Computed values

With PBEsol, we obtain for WTaRuNi (space group Pmmm) (on the lattice of WMoRuNi) a density of states within about 0.2 eV of the Fermi level of 0.677 states/eV per atom, a mean Fermi velocity of 5.221 10⁵ m/s, a largest spin moment on one atom of 0.000 μB, a Drude plasma energy (mean over directions) of 6.927 eV and a resistivity times mean free path, ρλ (mean over directions) of 6.569 10⁻¹⁶ Ω m².

With SOGGA, we obtain for MoRu₂ (space group #15) a density of states within about 0.2 eV of the Fermi level of 0.814 states/eV per atom.

Calculations on Ti₄W (space group #87) with r2SCAN+rVV10 yield a density of states within about 0.2 eV of the Fermi level of 1.516 states/eV per atom.

Calculations on AuCu₄La (space group #216) with r²SCAN yield a density of states within about 0.2 eV of the Fermi level of 0.493 states/eV per atom, a Drude plasma energy (mean over directions) of 3.639 eV and a resistivity times mean free path, ρλ (mean over directions) of 18.46 10⁻¹⁶ Ω m².

Calculations on STe (space group #186) with r²SCAN yield a density of states within about 0.2 eV of the Fermi level of 0.342 states/eV per atom, a mean Fermi velocity of 2.679 10⁵ m/s and an energy relative to the P1 structure of 441.0 meV/atom.

Calculations on beta-Sn with HSE06 yield a density of states within about 0.2 eV of the Fermi level of 0.416 states/eV per atom and a mean Fermi velocity of 14.22 10⁵ m/s.

With AM05+SOC, we obtain for TiBiS2 (space group P-6m2) (on the lattice of TiBiSe2) a density of states within about 0.2 eV of the Fermi level of 0.500 states/eV per atom, a largest spin moment on one atom of 0.637 μB and a largest orbital moment on one atom, in size of 0.020 μB.

Calculations on α-CTa₂ (space group #164) (under biaxial strain of +0.8% in the (112̄0) plane) with LDA yield a density of states within about 0.2 eV of the Fermi level of 0.244 states/eV per atom, an energy relative to the unstrained cell of 3.013 meV/atom and a mean in-plane stress, positive in tension of 4.393 GPa.

With HSE06, we obtain for Pt3Al (space group Pm-3m) (-3.6% biaxial strain in the (001) plane) a density of states within about 0.2 eV of the Fermi level of 0.539 states/eV per atom, a mean Fermi velocity of 4.531 10⁵ m/s, an energy relative to the unstrained cell of 48.73 meV/atom and a mean in-plane stress, positive in tension of -16.06 GPa.

Calculations on OSnTi (space group #156) (in the unit cell of HfSnO) with rVV10 yield a density of states within about 0.2 eV of the Fermi level of 1.013 states/eV per atom and a mean Fermi velocity of 2.646 10⁵ m/s.

With SCAN, we obtain for ThCr2Si2-type Co₂ScSi₂ a density of states within about 0.2 eV of the Fermi level of 0.391 states/eV per atom.

With r2SCAN+rVV10, we obtain for NbTiMoS6 (space group P3m1) a density of states within about 0.2 eV of the Fermi level of 0.409 states/eV per atom.

With rev-vdW-DF2, we obtain for Au₃In₂Sb₅ (space group #160) a density of states within about 0.2 eV of the Fermi level of 0.593 states/eV per atom.

Calculations on SnZr₃ (space group #221) with HISS (remark: doubtful: the k-mesh, or the interpolation on it, may be too coarse) yield a density of states within about 0.2 eV of the Fermi level of 0.744 states/eV per atom and a mean Fermi velocity of 3.309 10⁵ m/s.

Measurements on unstrained Fe3Ge (Pm-3m) find an ordered moment of 2.2 μB (for Fe, magnetization and Mossbauer spectroscopy). With r²SCAN, we obtain for Fe3Ge (space group Fm-3m) (+3% biaxial strain in the (110) plane, other dimensions held) a density of states within about 0.2 eV of the Fermi level of 0.784 states/eV per atom, a mean Fermi velocity of 3.375 10⁵ m/s, a spin polarisation near the Fermi level of -54.11 %, a largest spin moment on one atom of 2.783 μB, an energy relative to the unstrained cell of 19.44 meV/atom and a mean in-plane stress, positive in tension of 6.916 GPa.

Calculations on Al₂Cu₂NiPtTi₂ (space group #115) with LDA (remark: doubtful: the average over energy may be far from the value at the Fermi level itself, and can even change the other way) yield a density of states within about 0.2 eV of the Fermi level of 0.466 states/eV per atom.

With r²SCAN, we obtain for Hf₂N₂Ti (space group #160) (in the unit cell of Hf₂ZrN₂) a density of states within about 0.2 eV of the Fermi level of 0.617 states/eV per atom, a Drude plasma energy (mean over directions) of 2.534 eV, a Drude plasma energy (in the basal plane) of 2.491 eV, a Drude plasma energy (along c) of 2.617 eV, a resistivity times mean free path, ρλ (mean over directions) of 23.15 10⁻¹⁶ Ω m² and a resistivity times mean free path, ρλ (in the basal plane) of 24.26 10⁻¹⁶ Ω m².

Calculations on La2ScAg3 (space group P4/mmm) with WC yield a density of states within about 0.2 eV of the Fermi level of 1.056 states/eV per atom.

With HISS, we obtain for Cu₂NbNi (space group #99) a density of states within about 0.2 eV of the Fermi level of 0.421 states/eV per atom and a mean Fermi velocity of 4.938 10⁵ m/s.

Calculations on HfMoS₄ (space group #160) with LDA yield a density of states within about 0.2 eV of the Fermi level of 0.227 states/eV per atom.

With PBEsol, we obtain for SrIr3B2 (space group P6/mmm) a density of states within about 0.2 eV of the Fermi level of 0.169 states/eV per atom, a shear modulus (Hill average) of 137.2 GPa, a Young's modulus (Hill average) of 345.1 GPa, an elastic constant C11 of 414.1 GPa, an elastic constant C12 of 150.4 GPa and an elastic constant C13 of 132.6 GPa.

Calculations on CPb₂ (space group #119) with optB86b-vdW (remark: doubtful) yield a density of states within about 0.2 eV of the Fermi level of 0.478 states/eV per atom.

With rev-vdW-DF2, we obtain for Au₂Pd₂SbSn (space group #160) (in the unit cell of Au₂In₂SnSb) a density of states within about 0.2 eV of the Fermi level of 0.523 states/eV per atom.

With LDA, we obtain for SSnTe (space group #12) (under biaxial strain of +1.6% in the (100) plane) a density of states within about 0.2 eV of the Fermi level of 0.332 states/eV per atom, an energy relative to the unstrained cell of 3.158 meV/atom and a mean in-plane stress, positive in tension of 1.178 GPa.